Simulation summary

zirconium vanadium oxide ZrV$_3$O$_6$ (R$\bar{3}$) by r2SCAN => computed smallest direct gap 1.392 eV
2H β-CuCNS, uniaxial strain ∥ [11$\bar{2}$0]: -4.5%, transverse dimensions constant by DD-r²SCANH => computed smallest direct gap 4.210 eV [measured: CuCNS (rhombohedral beta-CuCNS, R3m): smallest direct gap 3.84 eV (film, UV-vis absorption)]
C$_9$H$_5$N (P$\bar{1}$), +1.5% (001) biaxial strain by HSE06+D3(BJ) => computed smallest direct gap 3.956 eV
titanium molybdenum sulfide TiMo$_2$S$_8$ (P$\bar{3}$m1), at 1 GPa by GFN1-xTB (tight binding) => computed smallest direct gap 0.601 eV